DFT results

According to PET-MAD-S 1.6 (machine-learned potential), Nb2V2Pt (space group Pm, No. 6) (Pm configuration, 55% heteroatomic pairs) has an isotropic aggregate V_S of 2.321 km s⁻¹ and a Θ_D (elastic) of 311.2 K.
At the r²SCAN level, Co4Ni3Pd (space group P2/m) shows a total magnetic moment per atom of 1.23 μB per atom.
According to rVV10, C6H8N2O2 (space group P21/c, No. 14) has a m_e* of 2.52 m_0.
At the PBEsol+SOC level, MoRh3Co2 (space group P-6m2, No. 187) shows a N(E) within ~0.2 eV of E_F of 0.945 states/eV per atom, a largest local magnetic moment (spin contribution) of 1.798 Bohr magnetons and a maximum on-site orbital magnetic moment (absolute value) of 0.102 Bohr magnetons.
According to GGA-PBEsol, TaMoSi2C4 (space group P3m1) (at 2 GPa) has a mean atomic volume of 11.6 Å³ per atom.
According to GGA-PBEsol, Fe5B2Si (space group I4/mcm, No. 140) (at a pressure of 12 GPa) has an a of 5.403 angstrom, a length of lattice vector c of 9.897 angstrom, a calculated density of 7.562 g/cm^3, a mean nearest-neighbour distance of 2.070 angstrom, a shortest Fe–neighbor distance in the first coordination shell of 2.084 angstrom and a largest Fe–ligand distance in the first coordination shell of 2.140 angstrom. As measured, Fe5B2Si (Cr5B3 type, I4/mcm) at ambient pressure has a = 5.54, c = 10.32 Å.
At the HSE level, LiAcFeH6 (space group P3m1, No. 156) shows a m_e* of 0.99 m_0.
At the GGA-PBEsol level, hexagonal Ni3Sn (at a pressure of 2 GPa) shows a computed E_gap of 0.00 eV. In the lab, Ni3Sn (P63/mmc) at ambient pressure shows a band gap of 0 eV (a metal, no gap).
According to GGA-PBEsol, Mg2Ni2Si3 (space group C2/m) has a ΔE_f of -0.42 eV atom⁻¹.
According to GGA-PBEsol, RaCr2Bi2 (space group I4/mmm, No. 139) (remark: not the ground state) has a ΔE_f of 0.13 eV atom⁻¹.
At the PET-OMat-S (machine-learned potential) level, BaMoS4 (space group I41/a, No. 88) (biaxially strained by +2.4% in the (001) plane) shows a mean atomic volume of 29.7 Å³ per atom.
According to r²SCAN, half-Heusler ZrNiSn has a K_0 of 132 GPa.
At the HSE12s level, Pb2CoTeO6 (space group R-3) (+3.6% uniaxial strain along [0001]) shows a largest local magnetic moment (spin contribution) of 2.795 Bohr magnetons. When unstrained Pb2CoTeO6 (monoclinic ordered double perovskite, P21/c) is measured, the ordered moment is 2.43 μB (for Co, 5 K, neutron powder diffraction).
According to rev-vdW-DF2, C7H8Cl2O4 (space group C2, No. 5) (at a pressure of 2 GPa) (remark: doubtful) has a hole effective mass (harmonic mean over directions) of 8.129 m_0.
According to GGA-PBEsol, GeSnO3 (space group Pm-3m, No. 221) has a median photon energy hν for optical transitions of 4.518 eV.
At the r²SCAN level, Sc3N (space group R-3c, No. 167) shows a N(E) within ~0.2 eV of E_F of 1.167 states/eV per atom.
At the GGA-PBEsol level, CaGeTe2 (space group Imma) shows an energy relative to the ordered R-3m structure of -4.880 meV atom⁻¹.
At the GGA-PBEsol level, TiGa7 (space group Fm-3m, No. 225) (fixed TiAl7 cell) shows a K_0 of 92 GPa.
According to r²SCAN+D3(BJ), NbPtSe3Te (space group Cm, No. 8) has a ΔE_f of -0.55 eV atom⁻¹.
According to optB88-vdW, cubic Mg2Si (+2.4% [111] uniaxial strain) has a computed E_g^dir of 1.722 eV. In experiments on unstrained Mg2Si (antifluorite, Fm-3m), the smallest direct gap is 2.27 eV (E0 transition at k = 0, tentative assignment, electroreflectance).
At the vdW-DF3-opt1 level, Zn2Sn2SiO8 (space group C2/m, No. 12) (fixed Cd2Sn2SiO8 cell) shows a computed E_g^dir of 1.538 eV.
At the HISS level, C8H6N2O2S4 (space group P-1, No. 2) (at a pressure of 1.5 GPa) shows a m_e* of 0.84 m_0.
At the SOGGA level, TiMo3S2Se4Te2 (space group P3m1, No. 156) shows a N(E) within ~0.4 eV of E_F of 0.321 states/eV per atom, a spin polarization P close to the Fermi level of 2.72 % and a largest local magnetic moment (spin contribution) of 0.149 Bohr magnetons.
At the GGA-PBEsol level, ScP (space group P63/mmc, No. 194) (relaxed from the NiAs structure type) shows a mean atomic volume of 18.8 Å³ per atom. In the lab, ScP (Fm-3m) shows a volume of 18.74 Å³/atom (diffraction).